| Crystal | Symmetry | System | Functional | Result | lab value |
|---|---|---|---|---|---|
| C4H16Cl4FeN2 | #14 | under 0.5 GPa pressure | rVV10 | calculated band gap 0.22 eV | - |
| K2N6TaZr | #123 | P4/mmm ordered phase, 67% dissimilar pairs | optB88-vdW | electronic DOS in a window of about ±0.4 eV centered on the Fermi energy 1.022 states/eV per atom | - |
| Ta4IrAu3Al4 | Amm2 | at 10 GPa | PET-MAD-S 1.6 (machine-learned potential) | volume 15.4 Å3/atom | - |
| Al6As3GaP4 | #160 | - | r2SCAN+D3(BJ) | orientationally averaged effective hole mass (harmonic average) 0.318 m₀ | - |
| inverse Heusler FeGaTi2 | #216 | - | DFT (r2SCAN) | electronic DOS in a window of about ±0.2 eV centered on the Fermi energy 1.642 states/eV per atom; Fermi-surface average of vF 1.545 10⁵ m/s | - |
| WB2 | R-3m | - | DFT-PBEsol | volume 9.4 Å3/atom | WB2 (P6/mmm): volume 8.03 Å³/atom (diffraction) |
| AgGaO4Zn2 | #5 | - | hybrid DFT (HSE06) | calculated band gap 1.66 eV | - |
| Ge2Si2TaW | #12 | under 2.5 GPa pressure | DFT (r2SCAN) | cell parameter a 8.723 angstrom; cell parameter along the b axis 3.281 angstrom; c-axis lattice parameter 6.578 angstrom; theoretical density 10.77 g/cm³; mean nearest-neighbor separation 2.655 angstrom; average of the 10 shortest interatomic distances from the Ta site 2.711 angstrom | - |